Computed values

TiTaAl4 in Imma, no. 74, +2.4% biaxial strain parallel to (100) / GGA-PBEsol / cell parameter a: 3.860 Å / b-axis length: 4.028 Å / lattice parameter c: 24.94 Å / density ρ: 5.769 g/cm^3 / nearest-neighbor distance averaged over all atoms: 2.729 Å / d_min(Ta–first shell): 2.742 Å
WP2 in Cmc2_1, no. 36, +1.2% biaxial strain parallel to (001) / GGA-PBE / cell parameter a: 3.227 Å / b-axis length: 11.35 Å / lattice parameter c: 4.962 Å / density ρ: 8.986 g/cm^3 / nearest-neighbor distance averaged over all atoms: 2.287 Å / d_min(W–first shell): 2.511 Å; vs experiment: WP2 (beta, orthorhombic, Cmc21): a = 3.165, c = 4.973 Å (Cmc21 setting, on the paper's own axes); unstrained WP2 (MoP2 type, Cmc21): density = 9.17 g/cm³
MgAl2HfO6 in R32, no. 155 / r²SCAN / cell parameter a: 5.098 Å / lattice parameter c: 12.47 Å / density ρ: 6.261 g/cm^3 / nearest-neighbor distance averaged over all atoms: 1.904 Å
Sc2MoN2O2 in P-6m2, no. 187 / GGA-PBEsol / cell parameter a: 3.222 Å / lattice parameter c: 9.276 Å / density ρ: 4.897 g/cm^3 / nearest-neighbor distance averaged over all atoms: 2.087 Å
Ba4Bi3 in I-43d / GGA-PBEsol / cell parameter a: 10.53 Å / density ρ: 6.694 g/cm^3 / nearest-neighbor distance averaged over all atoms: 3.531 Å; vs experiment: a = 10.55 Å (diffraction)
Co6PtNi in P-6m2, no. 187, uniaxial strain ε = -1% along [11-20] / GGA-PBEsol / cell parameter a: 5.032 Å / lattice parameter c: 4.039 Å / density ρ: 11.47 g/cm^3 / nearest-neighbor distance averaged over all atoms: 2.442 Å / d_min(Ni–first shell): 2.488 Å / maximum first-shell Ni–neighbour separation r_max: 2.517 Å
InNbO4 in Cmmm, no. 65, +1% biaxial strain parallel to (001) / GGA-PBEsol / cell parameter a: 6.830 Å / b-axis length: 7.049 Å / lattice parameter c: 3.117 Å / density ρ: 6.014 g/cm^3 / nearest-neighbor distance averaged over all atoms: 2.009 Å / d_min(Nb–first shell): 1.967 Å
Sn2Si4C3Ge3 in P3m1, no. 156, at 4 GPa / rev-vdW-DF2 / cell parameter a: 3.099 Å / lattice parameter c: 22.92 Å / density ρ: 5.258 g/cm^3 / nearest-neighbor distance averaged over all atoms: 2.159 Å / d_min(C–first shell): 1.853 Å / maximum first-shell C–neighbour separation r_max: 1.904 Å
wolframite-type NiWO4, uniaxial strain ε = +3% along [100] / r²SCAN (remark: not the ground state) / cell parameter a: 4.720 Å / b-axis length: 5.597 Å / lattice parameter c: 4.871 Å / density ρ: 7.910 g/cm^3 / nearest-neighbor distance averaged over all atoms: 1.878 Å / d_min(O–first shell): 1.805 Å; vs experiment: NiWO4 (monoclinic wolframite, P2/c): a = 4.599, c = 4.907 Å (diffraction, on the paper's own axes)
Rb5AgSe3 in P-62m, no. 189 / GGA-PBE / cell parameter a: 9.291 Å / lattice parameter c: 5.129 Å / density ρ: 3.343 g/cm^3 / nearest-neighbor distance averaged over all atoms: 3.103 Å
MnCo7 in P4/mmm, no. 123, -2.4% biaxial strain parallel to (001) / GGA-PBEsol / cell parameter a: 3.385 Å / lattice parameter c: 7.096 Å / density ρ: 9.549 g/cm^3 / nearest-neighbor distance averaged over all atoms: 2.393 Å / d_min(Co–first shell): 2.393 Å / maximum first-shell Co–neighbour separation r_max: 2.457 Å
Ti5Nb in Pmm2, -3% biaxial strain in the (001) plane / GGA-PBEsol / cell parameter a: 2.693 Å / b-axis length: 4.423 Å / lattice parameter c: 8.108 Å / density ρ: 5.712 g/cm^3 / nearest-neighbor distance averaged over all atoms: 2.621 Å / d_min(Ti–first shell): 2.568 Å